orthorhombic K₂TeOF₄ (space group #63); SCAN; calculated electronic band gap 5.35 eV
trigonal ScGa₃Al₂N₆ (space group #156); PET-OMAD-S (machine-learned potential) (remark: without LO-TO splitting); top zone-centre optical mode 765 1/cm
trigonal ordered PbSe₀.₅Te₀.₅ (space group #156), with the lattice vectors of Hg₂SeTe; PBE; calculated electronic band gap 0.00 eV; vs measured: unstrained PbSe0.5Te0.5 (alloy, Fm-3m): band gap = 0.3 eV (300 K, optical gap)
Li9Ge4 (space group P63/mmc); PET-MAD-S 1.6 (machine-learned potential); lowest optical-branch frequency at the BZ center (negative for an imaginary mode) 35.64 1/cm